monoclinic TaNi3 was studied in r²SCAN0, where its net magnetization equals 0.00 Bohr magnetons per atom.
MgCr2O4 in Fd-3m was studied in r²SCAN+D4 (remark: in its own antiferromagnetic order), where its net magnetization equals 0.00 Bohr magnetons per atom.
D022 vanadium trialuminide was studied in HSEsol, where its net magnetization equals 0.00 Bohr magnetons per atom.
Experimentally, NaYbS2 (R-3m) has a saturation moment per atom of 0.4 μB (in a saturating field, in the basal plane, high-field magnetization). NaYbS2 in R-3m was studied in HSE06+D3 (remark: in its own antiferromagnetic order), where its net magnetization equals 0.00 Bohr magnetons per atom.
Heusler Ni2TiAl was studied in AM05, where its net magnetization equals 0.00 Bohr magnetons per atom.
HoRh in Pm-3m was studied in r2SCAN (remark: 4f moments left out), where its net magnetization equals 0.00 Bohr magnetons per atom.
Mn3Al2Si3O12 in Ia-3d was studied in r²SCANh (remark: in its own antiferromagnetic order), where its net magnetization equals 0.00 Bohr magnetons per atom.
cesium-I was studied in PBE, where its net magnetization equals 0.00 Bohr magnetons per atom.